Computed values

Crystal & Symmetry & Case & Theory & Remark & Computed E$_g$ [eV] & measured \\
\hline
CsPN$_2$ & Fd$\bar{3}$m, cubic & - & HSE06 & - & 4.3 & - \\
monoclinic Ag$_2$CO$_3$ & - & at 10 GPa & CAM-B3LYP & - & 5.3 & Ag2CO3 (monoclinic, P21/m) at ambient pressure: band gap = 2.5 eV \\
Ga$_3$InP$_3$Sb & Amm2, orthorhombic & - & mTASK & - & 1.3 & - \\
SrLa$_2$SnO$_6$ & R3, rhombohedral & - & HSE06 & - & 5.1 & - \\
Ba$_2$Y$_2$Zn$_3$Ag$_5$ & P1, triclinic & - & SG4 & doubtful: it relaxed to a cell whose proportions differ from the given one's by over 8% & 0.0 & - \\
Co$_2$FePd$_5$ & I4/mmm, tetragonal & - & HSE06 & - & 0.0 & - \\
InSn & P4/mmm & -1% uniaxial strain along [100] & optPBE-vdW & - & 0.0 & unstrained InSn (phase not stated): band gap = 0 eV (a metal, no gap) \\
Ba3LaO4 & C2/m & - & SOGGA & - & 0.0 & - \\
SnS$_2$ & I$\bar{4}$2d, tetragonal & - & HSE06 & - & 3.0 & SnS2 (2H polytype, hexagonal layered, P-3m1): band gap = 2.25 eV (single crystal, 300 K, FTIR optical absorption) \\
wurtzite HgTe & - & - & LDA & - & 0.0 & HgTe (zincblende, F-43m): band gap = 0.0 eV (298 K, zero-gap, direct) \\
half-Heusler TiPtGe & F-43m & +3% biaxial strain in the (110) plane, other dimensions held & PBEsol & - & 0.7 & - \\
half-Heusler CdCuSb & - & - & HSE06 & - & 0.0 & - \\
BaMgTiSe$_4$ & P4/nbm, tetragonal & - & DD-r2SCANH & - & 3.5 & - \\
Rb$_3$Al$_2$GaBi$_3$H$_3$ & R3, rhombohedral & - & DSH & - & 1.1 & - \\
Zn$_2$Sn$_2$S$_3$Se & Cm, monoclinic & - & HSE06 & - & 1.6 & - \\
PbCd$_2$SeTe$_2$ & Cm, monoclinic & -0.75% uniaxial strain along [010] & mBJ & - & 2.0 & - \\
Cs2RbKF4 & P2/m & - & HSE12s & - & 7.9 & - \\
HgSn$_2$Se$_2$Te & P3m1, trigonal & - & r2SCAN & - & 0.0 & - \\
Al$_2$BP$_3$ & P3m1, trigonal & - & PBEsol+D3 & - & 0.8 & - \\
PtNiCuAl$_3$ & P3m1, trigonal & +1.2% uniaxial strain along [1-100] & HSE06 & - & 0.0 & - \\
Zr2Ga & P63/mmc & - & GAM & - & 0.0 & Zr2Ga (C16, I4/mcm): band gap = 0 eV (a metal, no gap) \\
Ta$_2$TiSi$_2$C$_5$ & P3m1, trigonal & -4.5% biaxial strain in the (11-20) plane & HSE06 & - & 0.0 & - \\
K$_2$PbSTe & P2$_1$/m, monoclinic & - & evGW0@r2SCAN & - & 2.2 & - \\
Ba3Ti2O7 & Fmm2 & at 2.5 GPa & HSE06 & - & 3.6 & - \\